formula & symmetry & case & experimental value & method & remark & result \\
\hline
Tl3AlGa2Se5Te & Cm & - & - & SevenNet-0+D3(BJ) (machine-learned potential) & - & mean atomic volume 28 Å³ per atom \\
AlInGaPSb2 & C2221 & - & - & PET-OMAD-S (machine-learned potential) & - & ΔE_f -0.2 eV/atom \\
zinc-blende HgSe & F-43m & Cl_Se, 1/16 substitution & - & PBEsol & doubtful & substitution energy -0.2 eV \\
In3GaTeSe3 & P3m1 & Ge_Ga (site 2 of 2), doped with 16.7% germanium & - & PBE+D3(BJ) & - & unit-cell parameter a 4.052 Å; c 33.45 Å; ⟨d_NN⟩ (dopant site, 4-fold coordination) 2.693 Å; relative change in volume per atom 0.374 % \\
ullmannite-type PdSbS & - & (001) slab, t_film = 9.4 Å & - & r²SCAN+rVV10 & - & density of electronic states g(E) within roughly 0.2 eV on either side of the Fermi level 0.424 states/eV per atom \\
zinc-blende GaAs & F-43m & - & a = 5.653 Å (single crystal, n-type, net donors 1e16 cm-3) & LDA & - & unit-cell parameter a 5.611 Å; nearest-neighbor distance averaged over all atoms 2.430 Å; mean separation ⟨d⟩ between arsenic and its 4 closest neighbors 2.430 Å \\
Ta2NbGe3Si3 & C2 & (001) slab, t_film = 6.7 Å & - & LDA & - & vacuum work function 4.5 eV \\
MgCd2O3 & P3m1 & (11-20) surface, 5.1 Å film & - & PBEsol & - & calculated minimum direct energy gap 1.273 eV \\
scrutinyite-type SnO2 & - & (010) slab, t_film = 11.7 Å & - & rigid-ion Morse (force field) & - & γ_surf 1.9 J m⁻² \\
1T-SnSe2 & - & atomically thin sheet, 3 monolayers & - & HSE06@PBE & - & ionization potential (IP) 6.3 eV \\
MoFeP & Pnma & - & - & PBEsol & - & unit-cell parameter a 5.846 Å; unit-cell parameter b 3.649 Å; c 6.671 Å; ρ 8.530 g/cc; nearest-neighbor distance averaged over all atoms 2.278 Å; minimum distance between any two atoms 2.208 Å \\
InSe & Pnnm & (001) slab, t_film = 6.2 Å & InSe (layered, R3m): electron affinity 4.45 eV (few layers) & HSE06@PBE & - & conduction band minimum below the vacuum level 4.6 eV \\